We ran HSE on CaGa2S4 in Cccm, orthorhombic and found that its calculated energy gap is 3.78 eV. In experiments on CaGa2S4 (orthorhombic, Fddd), the band gap is 4.2 eV.
When SnI2Cl4 in Pca2_1, orthorhombic is calculated with r2SCAN+rVV10, the calculated energy gap is 1.47 eV.
When LiCl3 in C2/m, monoclinic is calculated with DD-r2SCANH, the calculated energy gap is 4.00 eV.
When LiGe2As3 in Cc is calculated with HSE, the calculated energy gap is 0.74 eV.
We ran r²SCAN on CaTcH8 in I4mm, tetragonal and found that its calculated energy gap is 1.14 eV.
We ran HSE on Ca2SbO3(OH)3 in P6_3cm, hexagonal and found that its calculated energy gap is 5.02 eV.
We ran HSE on AsP in C2/m and found that its calculated energy gap is 0.43 eV. In experiments on P0.5As0.5 (alloy, Cmce), the band gap is 0.26 eV (absorption edge from polarised infrared reflection).
We ran r²SCAN on YB12 in Fm-3m, cubic and found that its calculated energy gap is 0.00 eV. As measured, it has a band gap of 0 eV (a metal, no gap).
We ran HSE on CsHgCl in P4/nmm, tetragonal and found that its calculated energy gap is 4.00 eV.
We ran r2SCAN+rVV10 on PdGeSe in P2_1/c, monoclinic and found that its calculated energy gap is 0.00 eV.
We ran r²SCAN on tetradymite-type Sb2Te2S in R-3m, rhombohedral and found that its calculated energy gap is 0.47 eV.
When CaSiN2 in I-42d, tetragonal is calculated with HSE, the calculated energy gap is 5.40 eV. Measurements on CaSiN2 (Pbca) find an optical gap of 4.5 eV (at an unstated temperature, by diffuse reflectance).
We ran HSE on Rb2Si2O5 in C2/c, monoclinic and found that its calculated energy gap is 5.93 eV.
When TlAgHfTe3 in Cmc2_1, orthorhombic is calculated with r²SCAN, the calculated energy gap is 0.67 eV.
When BaC4O4 in I-4m2, tetragonal is calculated with DD-r2SCANH with spin-orbit coupling, the calculated energy gap is 5.70 eV.
When NbCr2Al in P4_2/mmc, tetragonal is calculated with GGA-PBEsol, the calculated energy gap is 0.00 eV.
When Li2MgH4 in I4/mmm, tetragonal is calculated with r2SCAN+rVV10, the calculated energy gap is 2.91 eV.
When Cs2KGeF7 in P4/mbm, tetragonal is calculated with r²SCAN, the calculated energy gap is 5.47 eV.
When BaCa2Bi2 in P-3m1, trigonal is calculated with r2SCAN+rVV10, the calculated energy gap is 1.40 eV.
We ran HSE on BiTaO4 in Pnna and found that its calculated energy gap is 4.53 eV. Experiment gives BiTaO4 (P-1) a band gap of 3.06 eV (powder, UV-vis diffuse reflectance).
When NiAuSn2 in P-3m1, trigonal is calculated with r²SCAN, the calculated energy gap is 0.00 eV.
We ran HSE on Na2PtTe2 in Immm, orthorhombic and found that its calculated energy gap is 0.88 eV.
When ZrP2S6 in P42/m is calculated with HSE, the calculated energy gap is 2.52 eV.
When Rb2AgInF6 in Fm-3m, cubic is calculated with HSE, the calculated energy gap is 3.90 eV.
We ran HSE on MgZnSbN3 in Cmc2_1, orthorhombic and found that its calculated energy gap is 1.71 eV.
When Ba2NH in P-3m1 is calculated with G0W0 with spin-orbit coupling, the calculated energy gap is 2.56 eV.
We ran GGA-PBEsol on NbAl2B6 in P6/mmm, hexagonal and found that its calculated energy gap is 0.00 eV.
When β-LiAsSe2 is calculated with HSE, the calculated energy gap is 1.41 eV. In the lab, LiAsSe2 (Cc) shows an optical gap of 1.06 eV (at an unstated temperature).
When In2TeSe2 in Cm is calculated with HSE, the calculated energy gap is 1.09 eV.
We ran r²SCAN on ordered CuPSe0.5S0.5 in Cc, monoclinic and found that its calculated energy gap is 0.78 eV.
When vacancy-ordered double perovskite Cs2GeCl6 in Fm-3m is calculated with HSE, the calculated energy gap is 3.74 eV.
We ran vdW-DF-cx on PbTaS2 in P6_3/mmc, hexagonal and found that its calculated energy gap is 0.00 eV. Measurements on it find a band gap of 0 eV (a metal, no gap).